Calculated properties

In experiments on unstrained Fe3Ge (P63/mmc), the volume is 12.21 Å³/atom (diffraction).
Task: estimate the HISS result for D03 Fe3Ge ((110) biaxial strain, ε = +3%) (remark: doubtful: the cells may be in different spin or electronic states, so their differences needn't come from the stated change).
Answer: volume 12.9 Å³/atom

Q: What does LDA give for Pb6STe5 (P-3m1)?
A: The formation energy is -0.40 eV/atom.

Task: estimate the PBEsol result for NbCr3C4 (Pm-3m).
Answer: Poisson's ratio (Hill average) 0.256, longitudinal speed of sound in a polycrystal 8.124 km/s, transverse speed of sound in a polycrystal 4.650 km/s and elastic Debye temperature 735.2 K

Q: What does PBEsol give for trigonal strontium magnesium nitride (SrMg2N2) (P-3m1, No. 164) (remark: without LO-TO splitting)?
A: The highest zone-center phonon frequency is 486 cm-1.

Measurements on unstrained MgSiAs2 (I-42d) find a band gap of 1.83 eV.
Task: estimate the DD-RSH-CAM result for chalcopyrite magnesium silicon arsenide ([001], [100] shear strain component = +3.6%).
Answer: calculated band gap 1.79 eV

Q: What does PBEsol give for trigonal Cd5ZnSe2Te4 (P3m1, No. 156)?
A: The bulk modulus is 45 GPa.

Q: What does SevenNet-l3i5 (machine-learned potential) give for hexagonal sodium lithium selenide (NaLiSe2) (P-6m2, No. 187)?
A: The lowest optical phonon at the zone centre (negative if imaginary) is 58.03 cm⁻¹.

Task: estimate the PBEsol result for tetragonal neodymium iridium silicide (NdIrSi3) (I4mm, No. 107).
Answer: volume 17.2 Å³/atom

Q: What does LDA give for HfB (Cmcm)?
A: The volume is 12.4 Å³/atom.

Task: estimate the PET-MAD-S 1.6 (machine-learned potential) result for tetragonal InAl4P4Sb (I-4, No. 82).
Answer: transverse speed of sound in a polycrystal 3.375 km/s and elastic Debye temperature 392.3 K

Task: estimate the PBEsol result for PbMg2ZnSeTe3 (Amm2) (on the lattice of HgMg2ZnSeTe3).
Answer: density of states within about 0.2 eV of the Fermi level 0.217 states/eV per atom

Task: estimate the EAM (force field) result for tetragonal Pt2AgAu5 intermetallic (I4/mmm, No. 139) (under uniaxial strain of -3% in the [110] direction, other dimensions fixed).
Answer: energy relative to the unstrained cell 10.10 meV/atom and uniaxial stress, positive in tension -6.982 GPa

Task: estimate the r2SCAN-L result for zinc-blende cadmium selenide (F-43m, No. 216) ((110) biaxial strain, ε = -2%).
Answer: energy relative to the unstrained cell 5.498 meV/atom and mean in-plane stress, positive in tension -1.327 GPa

Task: estimate the r2SCAN result for cubic Ca4LiP3N6 (Im-3m, No. 229) (remark: without LO-TO splitting).
Answer: highest zone-center phonon frequency 1192 cm-1

Task: estimate the LDA result for trigonal In3Al3P5Bi (P3m1, No. 156).
Answer: density of states within about 0.4 eV of the Fermi level 0.142 states/eV per atom

Task: estimate the LDA result for tetragonal Ni2CuIn intermetallic (P4/mmm, No. 123).
Answer: elastic constant C13 162.4 GPa, elastic constant C33 237.1 GPa, elastic constant C44 112.8 GPa, Poisson's ratio (Hill average) 0.321, longitudinal speed of sound in a polycrystal 5.353 km/s and transverse speed of sound in a polycrystal 2.747 km/s

Q: What does PBEsol give for YRuO3 (Pnma) (+2.4% biaxial strain in the (010) plane)?
A: The longest distance from Ru to its first shell of neighbours is 2.099 Å and the strain normal to the (010) plane is -2.212 %.

Q: What does PBEsol give for rhombohedral LaNa2O6I (R-3, No. 148)?
A: The mean electron effective mass is 0.77 m_e.

Q: What does HSE06 give for tetragonal BiKFr2H2F4 (I4/mmm, No. 139)?
A: The lowest optical phonon at the zone centre (negative if imaginary) is -43.67 cm⁻¹.

Task: estimate the HSE06 result for monoclinic potassium sodium cadmium oxide (KNaCdO2) (C2/m, No. 12).
Answer: mean distance from the K site to its 5 nearest neighbours 2.873 Å

Task: estimate the HSE06 result for IrPt2Pd (P4/mmm) (on the lattice of CoPt2Pd) (remark: without LO-TO splitting).
Answer: highest zone-center phonon frequency 210 cm-1

Task: estimate the LDA result for trigonal LaScNi2Sn2 intermetallic (P-3m1, No. 164) ([11-20], [0001] shear strain component = +2.25%).
Answer: density of states within about 0.2 eV of the Fermi level 0.502 states/eV per atom, energy relative to the unstrained cell 1.609 meV/atom and shear stress 1.155 GPa

When unstrained SiC (6H, P63mc) is measured, the band gap is 3.05 eV (298 K).
Task: estimate the DD-RSH-CAM result for 6H-SiC (P63mc) (+2% biaxial strain in the (11-20) plane).
Answer: calculated band gap 2.96 eV

Task: estimate the r2SCAN result for Rb2AuI (R-3m) (remark: without LO-TO splitting).
Answer: highest zone-center phonon frequency 86 cm-1